Simulation summary

Within r²SCANh, NiYGe3 (Cmmm) is found to have a formation energy of -0.62 eV per atom. When PdZr (Cm) is measured, the formation enthalpy is -122.6 kJ/mol, or -0.6353 eV/atom (high-temperature mixing calorimetry at 1400 K). CrB-type PdZr was studied in BEEF-vdW, with its ensemble's spread, where its formation energy equals -0.60 eV per atom.